DFT results

## ZnRh2Zr in #225, keeping the TiRh2Zn lattice
GGA-PBEsol results
density of states within about 0.2 eV of the Fermi level: 0.190 states/eV per atom
mean Fermi velocity: 5.345 10⁵ m/s
Drude plasma energy (mean over directions): 3.312 eV
resistivity times mean free path, ρλ (mean over directions): 27.56 10⁻¹⁶ Ω m²

## Pd4Sn in Cmmm
r²SCAN results
remark: without LO-TO splitting
highest zone-center phonon frequency: 209 cm-1

## AgBS2 in C2/c, -3% biaxial strain in the (001) plane
rVV10 results
lowest optical phonon at the zone centre (negative if imaginary): 46.88 cm⁻¹

## In4NAs3 in #160, -0.8% biaxial strain parallel to (0001)
HSE results
density of states within about 0.2 eV of the Fermi level: 0.061 states/eV per atom
energy relative to the unstrained cell: 1.291 meV/atom
mean in-plane stress, positive in tension: -1.019 GPa

## Ga2Cr in #191
r²SCAN results
net magnetic moment: 1.11 μB/atom

## Pd7Co in #225
PBEsol+SOC results
remark: doubtful
net magnetic moment: 0.49 μB/atom

## Cu4CdSrO6 in #25
GGA-PBEsol results
lowest optical phonon at the zone centre (negative if imaginary): 55.07 cm⁻¹

## TlO3Cl in #160
DFT-LDA results
remark: without LO-TO splitting
highest zone-center phonon frequency: 920 cm-1

## Ag3Lu2Ba in #123
mBEEF results
density of states within about 0.2 eV of the Fermi level: 0.566 states/eV per atom

## Y2PdAg in P4/mmm, -2% biaxial strain in the (110) plane
DFT-LDA results
energy relative to the unstrained cell: 7.313 meV/atom
mean in-plane stress, positive in tension: -2.824 GPa

## VTiP in #189
WC results
computed band gap: 0.00 eV

## Sr2CuO4 in I4/mmm
SCAN+rVV10 results
volume: 12.9 Å³/atom

## Cd3Zn3S4Se2 in P3m1
GGA-PBEsol results
remark: doubtful
static dielectric constant: 9.8

## MgSe in #136, external pressure of 3 GPa
HSE results
lattice constant a: 6.956 Å
lattice constant c: 4.256 Å
density: 3.331 g/cm³
mean distance to the nearest neighbour: 2.506 Å
shortest distance from Mg to its first shell of neighbours: 2.506 Å
longest distance from Mg to its first shell of neighbours: 2.547 Å
experimental value: MgSe (cubic) at ambient pressure: density 4.2 g/cm³

## SnSi4C3Ge2 in #8
GGA-PBEsol results
lowest optical phonon at the zone centre (negative if imaginary): 86.41 cm⁻¹

## AuInTe2 in I-42d
PBEsol+SOC results
shear modulus (Hill average): 15.77 GPa
Young's modulus (Hill average): 42.84 GPa
elastic constant C11: 62.93 GPa
elastic constant C12: 43.90 GPa
elastic constant C13: 44.11 GPa
elastic constant C33: 62.88 GPa

## ZrAgSn in I4mm
r²SCAN results
density: 8.352 g/cm³
mean distance to the nearest neighbour: 3.017 Å
lattice constant a: 3.192 Å
lattice constant c: 12.40 Å
mean distance from the Sn site to its 12 nearest neighbours: 3.123 Å

## Al4Ni in #166
GGA-PBEsol results
density of states within about 0.2 eV of the Fermi level: 0.418 states/eV per atom

## HgGaAsS in R3m
BEEF-vdW results
volume: 25.8 Å³/atom

## TaRuCoPt in P2/m
HSEsol results
volume: 13.5 Å³/atom

## CuSiSO2 in #26, external pressure of 2 GPa
rVV10 results
density of states within about 0.2 eV of the Fermi level: 0.342 states/eV per atom
spin polarisation near the Fermi level: -54.07 %

## Sn2YCd in #123
GGA-PBEsol results
elastic Debye temperature: 210.9 K

## Zn4BeSe3Te2 in #44
r²SCAN results
static dielectric constant: 9.8

## Zn2Mg5O7 in #139, external pressure of 10 GPa
TASK results
computed smallest direct gap: 5.874 eV

## Ni5Fe in #189
DFT-LDA results
formation energy: -0.03 eV/atom

## VTi2C3 in #164
r²SCAN results
density: 5.223 g/cm³
mean distance to the nearest neighbour: 2.122 Å
lattice constant a: 3.012 Å
lattice constant c: 7.392 Å
mean distance from the Ti site to its 6 nearest neighbours: 2.148 Å

## orthorhombic As
r2SCAN+D3(BJ) results
lattice constant a: 3.647 Å
lattice constant b: 11.09 Å
lattice constant c: 4.625 Å
density: 5.319 g/cm³
mean distance to the nearest neighbour: 2.469 Å
mean distance from As to its 3 nearest neighbours: 2.470 Å
experimental value: a = 3.64, b = 11.09, c = 4.46 Å (orthorhombic black-phosphorus type, X-ray diffraction, on the paper's own axes), density 5.577 g/cm³ (arsenolamprite, calculated from X-ray cell)

## ZnAg6 in #12
r²SCAN results
volume: 16.8 Å³/atom

## TlLi2P in #225
r²SCAN results
volume: 17.7 Å³/atom

## In3P2As in #164, ε_[0001] = -0.5%, uniaxial
r2SCAN+D3(BJ) results
density of states within about 0.2 eV of the Fermi level: 0.448 states/eV per atom

## Fe2MnSi in #225, ε_[001] = +0.75%, uniaxial
AM05 results
net magnetic moment: 0.75 μB/atom
experimental value: unstrained Fe2MnSi (Fm-3m): saturation moment per atom 0.55 μB (polycrystal, 3 K, vibrating sample magnetometry)

## AgMnSe2 in I-42d
HSE results
remark: not the ground state; doubtful
volume: 26.1 Å³/atom